Computed values

We ran r2SCAN on L12 Pt3In in Pm-3m (-1% biaxial strain in the (001) plane) and found that its cell volume per atom is 16 Å3/atom. In experiments on unstrained Pt3In (Pm-3m), the volume is 15.86 Å³/atom (diffraction).

We ran PET-OMAD-S (machine-learned potential) on tetragonal LiInO2 and found that its cell volume per atom is 11 Å3/atom.

We ran PBEsol on antiperovskite Ca3NBi and found that its cell volume per atom is 23 Å3/atom. As measured, it has a volume of 23.36 Å³/atom (diffraction).

We ran PBEsol on antifluorite Na2Se and found that its cell volume per atom is 26 Å3/atom. Experiment gives Na2Se (Fm-3m) a volume of 26.31 Å³/atom (diffraction).

When B2 AuZn (under an applied pressure of 10 GPa) is calculated with r2SCAN, the cell volume per atom is 15 Å3/atom. Experiment gives AuZn (Pm-3m) at ambient pressure a volume of 15.48 Å³/atom (diffraction).

When beta-SiC (under an applied pressure of 3 GPa) is calculated with PBEsol, the cell volume per atom is 10 Å3/atom. In experiments on SiC (F-43m) at ambient pressure, the volume is 10.35 Å³/atom (diffraction).

When cubic BAs in F-43m ((001) in-plane biaxial strain of +1.5%) is calculated with PBE, the cell volume per atom is 14 Å3/atom. As measured, unstrained BAs (F-43m) has a volume of 13.63 Å³/atom (diffraction).

We ran r2SCAN on CaCN2 in R-3m and found that its cell volume per atom is 15 Å3/atom. When it is measured, the volume is 14.54 Å³/atom (diffraction).

We ran PBEsol on Al2 As1 P1 in R3m and found that its cell volume per atom is 22 Å3/atom.

When S1 Te1 Zn2 in P3m1 (under an applied pressure of 2 GPa) is calculated with PBEsol, the cell volume per atom is 23 Å3/atom.

We ran PET-OMAD-S (machine-learned potential) on Ge1 Mg1 N2 in P3m1 ((0001) in-plane biaxial strain of -3%) and found that its cell volume per atom is 11 Å3/atom.

We ran PBEsol on Ge1 Hf2 in I4/mcm (under an applied pressure of 9 GPa) and found that its cell volume per atom is 18 Å3/atom.